Calculated properties

We ran r²SCAN on Ca3Ni4Ga4 intermetallic in I-43m, no. 217 and found that its formation energy is -0.51 eV/atom.
We ran HSE06+D3 on CdAlBiTe in R3m and found that its formation energy is -0.20 eV/atom.
We ran r²SCAN on ZrNbFe4 in F-43m and found that its formation energy is -0.09 eV/atom.
When ZrNiAl-type SnPdLa is calculated with r²SCAN, the formation energy is -0.98 eV/atom.
When Ca6Al2O in C2/m is calculated with r²SCAN, the formation energy is -0.81 eV/atom.
When La2Cu2Sn in Cmmm is calculated with r²SCAN, the formation energy is -0.47 eV/atom.
We ran r²SCAN on strontium lutetium copper selenide (SrLuCuSe3) in Cmcm, no. 63 and found that its formation energy is -1.75 eV/atom.
We ran r²SCAN on copper niobium oxide (Cu2Nb4O11) in Cc, no. 9 and found that its formation energy is -2.43 eV/atom.
We ran r²SCAN on Nb6RhPd intermetallic in Pm-3, no. 200 and found that its formation energy is -0.24 eV/atom.
We ran r²SCAN on hexagonal diamond silicon and found that its formation energy is 0.01 eV/atom.
When SiS2 (silicon disulfide) in P21/c, no. 14 is calculated with r²SCAN+rVV10, the formation energy is -0.75 eV/atom. Measurements on SiS2 (Ibam) find a formation enthalpy of -250 kJ/mol, or -0.88 eV/atom (298 K, thermochemical tables).
We ran r²SCAN on dysprosium hafnium sulfide (Dy2HfS5) in Pnma, no. 62 and found that its formation energy is -2.18 eV/atom.
When barium strontium cobalt nitride (BaSrCoN2) in C2/m, no. 12 is calculated with r²SCAN, the formation energy is -0.59 eV/atom.
When CuC4N2H4Cl2 in C2/m, no. 12 is calculated with r²SCAN+rVV10, the formation energy is -0.21 eV/atom.
When Mg2CdZnO4 in I-42m is calculated with B3LYP, the formation energy is -2.17 eV/atom.
We ran HSE on dysprosium zirconium sulfide (Dy2ZrS5) in Pnma, no. 62 and found that its formation energy is -2.11 eV/atom.
We ran r²SCAN on Fe6BC in Pmc21, no. 26 and found that its formation energy is 0.01 eV/atom.
We ran r²SCAN+rVV10 on copper scandium telluride (Cu2ScTe3) in C2/m, no. 12 and found that its formation energy is -0.64 eV/atom.
We ran r²SCAN on MoOF3 (molybdenum oxytrifluoride) in P21/c, no. 14 and found that its formation energy is -2.55 eV/atom.
We ran r²SCAN on tantalum molybdenum oxide (TaMo2O6) in P42/mnm, no. 136 and found that its formation energy is -2.38 eV/atom.
We ran r²SCAN+U on NiCaSi2O6 in C2/c, no. 15 and found that its formation energy is -2.88 eV/atom.
We ran r²SCAN on magnesium cobalt boride (Mg2Co5B4) in Fmmm, no. 69 and found that its formation energy is -0.19 eV/atom.
We ran r²SCAN on quadruple perovskite Fe4Cu3LaO12 and found that its formation energy is -1.58 eV/atom.
We ran r²SCAN+D4 on mercury antimonide (HgSb2) in P-3m1, no. 164 and found that its formation energy is 0.10 eV/atom.
When Hf2MoIr intermetallic in Fm-3m, no. 225 is calculated with r²SCAN, the formation energy is -0.64 eV/atom.
When LaSc4Cu5 intermetallic in P4/mmm, no. 123 is calculated with r²SCAN, the formation energy is -0.23 eV/atom.
We ran r²SCAN on NiGeS in Pca21, no. 29 and found that its formation energy is -0.41 eV/atom.
We ran r²SCAN+rVV10 on LiV3O8 in P21/m and found that its formation energy is -2.54 eV/atom.
When Nb4SiC3 MAX phase is calculated with r²SCAN, the formation energy is -0.61 eV/atom.
We ran r²SCAN on holmium hydride (Ho4H9) in I4/mmm, no. 139 and found that its formation energy is -0.77 eV/atom.
We ran r²SCAN on In2AsTe in P4/mmm, no. 123 and found that its formation energy is -0.23 eV/atom.
We ran r²SCAN on plutonium molybdenum carbide (Pu2Mo2C3) in C2/m, no. 12 and found that its formation energy is -0.28 eV/atom.